Computed values

BrGeI in C2/m, monoclinic | DD-RSH-CAM | calculated smallest direct gap: 3.102 eV
tetragonal zircon bismuth vanadate in I4<sub>1</sub>/amd, tetragonal | r2SCAN50 | calculated smallest direct gap: 6.643 eV
AgCu<sub>2</sub>PS<sub>4</sub> in Pmn2<sub>1</sub>, orthorhombic | hybrid DFT (HSE06) | calculated smallest direct gap: 2.593 eV
diamond (carbon), +1.2% strain applied along the [111] axis | DFT-PBEsol | calculated smallest direct gap: 5.295 eV; vs measured: unstrained C (Fd-3m): smallest direct gap 7.3 eV (ultraviolet reflectance with Kramers-Kronig analysis)
GeSc<sub>2</sub>Se<sub>6</sub>Si in R3, rhombohedral, -1.5% (0001) biaxial strain | PBE0 | calculated smallest direct gap: 2.749 eV
CaGeHIn in P3m1, trigonal | DFT (r2SCAN) | calculated smallest direct gap: 1.374 eV
Al<sub>5</sub>As<sub>3</sub>InSb<sub>3</sub> in P3m1, trigonal | revM11 | calculated smallest direct gap: 5.179 eV
Ba3CdO4 in Cmmm, on the lattice of Ba3SrO4 | DFT-PBEsol | calculated smallest direct gap: 1.531 eV
wurtzite CdTe in P63mc, +1% biaxial strain in the (11-20) plane | GLLB-SC | calculated smallest direct gap: 1.249 eV; vs measured: CdTe (P63mc): band gap 1.47 eV (film, UV-Vis absorption)
CdGeSe<sub>4</sub>Zn in I-4, tetragonal | hybrid DFT (HSE06) | calculated smallest direct gap: 2.515 eV
HfN<sub>2</sub>Zn in P3m1, trigonal, +1.5% strain applied along the [0001] axis | rMS-RPBEl | calculated smallest direct gap: 2.389 eV
GaIn<sub>2</sub>Na<sub>3</sub>O<sub>6</sub> in P-31m, trigonal, +2% strain along [0001], no Poisson relaxation | DD-PBE0 | calculated smallest direct gap: 4.763 eV